LDA gives MoS2SnTe2 (P-6m2) (pressure: 6 GPa) a volume of 20.2 Å^3/atom.
WC gives NbC (P63mc) an electronic density of states near the Fermi level (within about 0.4 eV) of 0.514 states/eV per atom.
PBEsol predicts that NbO10Sb2Ta (Pm) (under biaxial strain of +1.2% in the (001) plane) has a volume of 13.9 Å^3/atom.
PBEsol gives CCrNTi (R3m) (under biaxial strain of +2% in the (0001) plane) (remark: not the ground state) an out-of-plane strain normal to (0001) of -1.323 %.
PET-OMat-S (machine-learned potential) gives ZrFe6Si6 (P6/mmm) (remark: not the ground state) a C44 of 105.1 GPa, a Poisson's ratio (Voigt–Reuss–Hill average) of 0.286, a longitudinal sound velocity vl (polycrystalline) of 7.032 km/s, a polycrystalline transverse sound velocity of 3.852 km/s and a θD^el of 553.3 K.
optB88-vdW predicts that FeGaO3 (R32) (under biaxial strain of -1.2% in the (11-20) plane) (remark: not the ground state) has a net magnetization of 1.00 Bohr magnetons per atom. As measured, unstrained FeGaO3 (orthorhombic Pc2_1n, Pna21) has a saturation moment per atom of 0.09 μB (ceramic, 5 K, vibrating sample magnetometry).
MACE-MPA-0 (machine-learned potential) predicts that InO3Sc (R-3) (under biaxial strain of +1% in the (0001) plane) has an E_strain of 2.552 meV/atom and an average in-plane stress (tensile positive) of 2.998 GPa.
PBE gives GeK2Li2Se4 (Fddd) a volume of 27.5 Å^3/atom.
LDA predicts that CdMg2O4Zn (P3m1) has a volume of 12.5 Å^3/atom.
SevenNet-l3i5 (machine-learned potential) gives ZnCdS2O8 (Amm2) a volume of 13.0 Å^3/atom.
rSCAN predicts that CGeSi4 (P3m1) (remark: doubtful) has an electronic density of states near the Fermi level (within about 0.2 eV) of 0.062 states/eV per atom.
PBEsol predicts that 2H-GaSb (+1% biaxial strain in (0001), no Poisson relaxation) has an E_strain of 1.974 meV/atom and an average in-plane stress (tensile positive) of 1.188 GPa.